First-principles data

Formula	Space group	Case	Functional	Remark	Result	observed
ScMnNi2P2	Pmc21	-	PBEsol	-	cell volume per atom 12 Å^3/atom	-
InN2Sc	P4/mmm, tetragonal	-	r2SCAN	doubtful: it includes the strain energy of another functional's geometry	E_f -1.0 eV atom⁻¹	-
scheelite-type BaWO4	I41/a	(001) surface, 6.5 Å film	PBE	-	γ_surf 0.3 J m-2	-
LaOs2Si2	I4/mmm	(100) surface, 4.2 Å film	PBEsol	-	electron work function 4.2 eV	-
Cu5NiAl2	Pn-3m	-	LDA	-	calculated band gap 0.0 eV	-
SrCu2Sb2	P4/nmm	-	r2SCAN	-	lattice parameter a 4.566 Å; c-axis lattice parameter 10.76 Å; ρ 6.788 g/cm3; mean NN distance 2.783 Å; shortest interatomic distance d_min 2.568 Å	a = 4.516, c = 10.901 Å (CaBe2Ge2-type tetragonal, 300 K, powder XRD)
hcp copper	-	(0001) slab, 10.3 Å film	LDA	doubtful: it includes the strain energy of another functional's geometry	γ_surf 2.0 J m-2	Cu (Fm-3m): mean surface energy = 1.65 J/m² (solid-vapor)
Cd5MgSeTe5	Cm, monoclinic	-	PBE	-	cell volume per atom 35 Å^3/atom	-
quartz-type germanium(IV) oxide	-	O-site N, 16.7% N	HSE06@PBE	-	calculated occupied-unoccupied gap 2.796 eV; total spin moment m_s of the cell 1 μ_B; maximum site-projected spin moment 0.310 μ_B	-
LuAl3N4	P3m1	Cd substituting for Al (site 3 of 3), 8.33% Cd	PBEsol+D3	doubtful	total spin moment m_s of the cell 1 μ_B; maximum site-projected spin moment 0.204 μ_B	-
MoSe8W3	P-6m2, hexagonal	W-site Cr (site 2 of 2), 1 in 9	rev-vdW-DF2	doubtful	substitution energy E_sub 0.3 eV	-
potassium tetraoxorhenate(VII) (KReO4)	C2/c, monoclinic	-	r2SCAN	-	calculated largest energy gap near the Fermi level 4.308 eV; calculated occupied-unoccupied gap 4.308 eV	-